Calculated properties

formula  space group  case  functional  Debye temperature from elastic constants [K]  experiment
Si2N2O  Imm2  -  PBE  814.0  -
ScTiN2  P4/mmm  -  LDA  961.8  -
InGa3N4  Cm  -  GFN1-xTB (tight binding)  382.5  -
BaAl2HfO6  P4/mmm  -  PBE  604.4  -
MgCdZnTe3  P3m1  -  PBEsol  181.9  -
LiNbO3-type MgTiO3  -  -  PBEsol  708.6  MgTiO3 (R-3): Debye temperature = 687 K (from elastic constants, from the density and sound velocities measured by Liebermann)
wurtzite SiC  -  starting from the wurtzite structure  EDIP (force field)  1041  SiC (3C, F-43m): Debye temperature = 1200 K
face-centered cubic Pt  -  -  PBE  217.5  Debye temperature = 226 K (from elastic constants, from elastic moduli)
ordered Si0.5Ge0.5  P-6m2  -  r2SCAN  465.6  -
cubic PbTiO3  -  -  PET-OMAD-S (machine-learned potential)  479.1  PbTiO3 (P4mm): Debye temperature = 337 K (polycrystal, calorimetric, specific heat)
YInN2  I4_1/amd  -  PBE  497.0  -
Nb2TiCrN4  P2/m  -  PET-OMat-S (machine-learned potential)  580.4  -
wurtzite MgTe  P63mc  -  PBE  186.4  -
alpha-Fe  -  -  r2SCAN  426.1  Debye temperature = 464 K (300 K, from elastic constants)
In3GaSb4  Pmm2  -  PBEsol  202.4  -
Cd2V2O7  C2/m  -  PBE  330.2  -
In3P2As  Imm2  -  GFN1-xTB (tight binding)  227.6  -
Ge3C  R3m  -  rev-vdW-DF2  387.6  -
ordered Sn0.5Ge0.5S0.5Te0.5  R3m  -  rev-vdW-DF2  233.5  -
Ca6PBiCl6  P4/mmm  -  PBE  303.0  -
HfNbN2  P-6m2  -  PBE  564.9  -
CdFe2O4  I4_1/amd  -  PBEsol  369.8  -
Ga2AlSb3  I-4m2  -  vdW-DF-cx  259.3  -
ordered Si0.5Sn0.5  Pmma  -  LDA  304.3  -